Compound; Symmetry; Theory; Cell length c [Å]; experiment
Bi2O2Se; I4/mmm; HSE06; 12.238; a = 3.891, c = 12.213 Å (diffraction)
orthorhombic PdS2; Pbca; PBEsol; 7.528; a = 5.46, b = 5.541, c = 7.531 Å (powder, on the paper's own axes)
Na2Ti2Sb2O; I4/mmm; r2SCAN; 16.461; a = 4.144, c = 16.561 Å (anti-K2NiF4 type)
SrCu2O2; I41/amd; PBE; 9.815; a = 5.48, c = 9.82 Å
LiAlO2; P41212; r2SCAN; 6.248; a = 5.169, c = 6.268 Å
Rh2TiSn; I4/mmm; PBEsol; 7.310; -
AlB2-type MnB2; -; PBEsol; 2.883; a = 3.005, c = 3.038 Å (diffraction)
NdAlGe; I41md; r2SCAN; 14.662; a = 4.236, c = 14.657 Å (LaPtSi-type tetragonal, 300 K, powder XRD)
chalcopyrite ZnSnAs2; -; r2SCAN; 11.766; a = 5.851, c = 11.703 Å (experimental value quoted from earlier work)
graphite (C); P63/mmc; r2SCAN; 7.065; a = 2.461, c = 6.707 Å (graphite (A9))